Computed values

We ran DFT-PBEsol on LaLuO3 (space group P3m1) (-1.6% biaxial strain in the (11-20) plane) and found that its electron band mass is 1.07 m₀.

When LiHg2AlSe4 (space group I-42m) is calculated with B3PW91, the computed direct gap Eg,dir is 1.901 eV.

We ran DFT-HSE06 on V3IrN (space group Pm-3m) and found that its computed energy band gap is 0.00 eV.

When AuInS₂ (space group I4̄2d) is calculated with revTPSS (remark: doubtful: it includes the strain energy of another functional's geometry), the ΔHf is -0.16 eV atom⁻¹.

When hexagonal diamond Si (space group P63/mmc) (-3.6% biaxial strain in the (11-20) plane) is calculated with DFT-HSE06 (remark: doubtful: the gap is so narrow that the bands may be crossed or inverted), the computed direct gap Eg,dir is 1.152 eV. Measurements on unstrained Si (Fd-3m) find a smallest direct gap of 3.5 eV (298 K, at zone centre).

We ran DFT (LDA) on Cd₂HgSeTe₃Zn (space group Pmm2) and found that its cell volume per atom is 29.8 Å3/atom.

We ran DFT-HSE06 on InSc7N8 (space group R-3m) (remark: doubtful: it includes the strain energy of another functional's geometry) and found that its ΔHf is -1.82 eV atom⁻¹.

When SrIn2O4 (space group C2/m) is calculated with DFT (LDA), the electron band mass is 0.21 m₀.

We ran DFT-r2SCAN on SrPd4O8 (space group R-3m) (+3% biaxial strain in the (0001) plane, other dimensions held) (remark: doubtful: the average over energy may be far from the value at the Fermi level itself, and can even change the other way) and found that its average DOS within approximately ±0.4 eV of the Fermi level is 0.720 states/eV per atom.

When VO2 (space group Cmcm) is calculated with mBEEF, the total magnetic moment per atom is 0.33 μ_B/atom.

We ran rVV10 on AgCl₁₂Sb₂ (space group P1̄) and found that its minimum optical phonon frequency ω_min at the Γ point (imaginary modes negative) is 40.62 cm-1.

We ran TM on PdSiTe (space group Pca2₁) (+3% biaxial strain in the (100) plane, other dimensions held) (remark: doubtful: the average over energy may be far from the value at the Fermi level itself, and can even change the other way) and found that its average DOS within approximately ±0.4 eV of the Fermi level is 0.248 states/eV per atom.

We ran DFT (LDA) on Bi₃In₃Pd (space group I4mm) (remark: doubtful) and found that its average DOS within approximately ±0.2 eV of the Fermi level is 0.459 states/eV per atom.

When CrMn₈Ti₆V (space group I4/mmm) is calculated with SCAN+rVV10 (remark: doubtful: it includes the strain energy of another functional's geometry), the ΔHf is -0.12 eV atom⁻¹.

We ran evGW0@r²SCAN on chalcopyrite ZnSiAs2 (space group I-42d) (-3.6% biaxial strain in the (110) plane) and found that its computed energy band gap is 1.24 eV. Measurements on unstrained ZnSiAs2 (chalcopyrite, I-42d) find a band gap of 1.74 eV (298 K, pseudodirect).

When AgBaCoNaO₈V₂ (space group P3m1) is calculated with DFT-r2SCAN, the ρ_calc is 4.928 g/cc, the ⟨dNN⟩ is 1.894 Å, the a-axis length is 5.587 Å, the lattice parameter c is 6.944 Å and the mean bond length between the Co site and its 6 nearest neighbours is 2.028 Å.

We ran DFT-r2SCAN on NbO₅V (space group Cc) (+3% uniaxial strain along [010], other dimensions held) and found that its hole conductivity effective mass (directional harmonic mean) is 2.468 m₀, its strain energy per atom is 5.530 meV per atom and its uniaxial stress σ (positive in tension) is 5.689 GPa.

We ran DFT-PBEsol on Pb₄ScTiZr₄ (space group P4/m) and found that its average DOS within approximately ±0.2 eV of the Fermi level is 0.997 states/eV per atom, its G_Hill is 53.06 GPa, its Hill-averaged Young's modulus is 135.3 GPa, its C11 is 157.7 GPa, its C12 is 73.72 GPa and its C13 is 73.41 GPa.

We ran DFT-r2SCAN on As₂Ba₃OZn (space group P4/mmm) (at 2 GPa) and found that its threshold energy for strong absorption (10 per micrometer) is 1.908 eV, its optical reflectivity at a wavelength of 589 nm is 24.02 %, its refractive index at 589 nm is 2.795, its extinction coefficient at 589 nm is 0.560, its refractive index at 193 nm is 1.629 and its extinction coefficient at 193 nm is 1.632.

When Ru2AgCu5 (space group P3m1) (-1.5% uniaxial strain along [0001]) is calculated with LAK, the computed energy band gap is 0.00 eV.

When Hf₂LiO₆Sc (space group R3) is calculated with TASK (remark: doubtful), the hole conductivity effective mass (directional harmonic mean) is 2.544 m₀.

We ran DFT-r2SCAN on O₄VW (space group Pmc2₁) (on the lattice of TiVO4) and found that its average DOS within approximately ±0.4 eV of the Fermi level is 0.288 states/eV per atom, its electron spin polarization in an energy window around EF is 31.46 % and its maximum local spin moment is 1.523 μB.

When O₄Os (space group I4̄2m) (at 2 GPa) is calculated with PET-OMat-S+D3(BJ) (machine-learned potential), the cell volume per atom is 14.7 Å3/atom. Experimentally, O4Os (C2) at ambient pressure has a volume of 16.43 Å³/atom (diffraction).

When AsP₂SeY₄ (space group P2/m) is calculated with DFT-HSE06, the ΔHf is -1.96 eV atom⁻¹.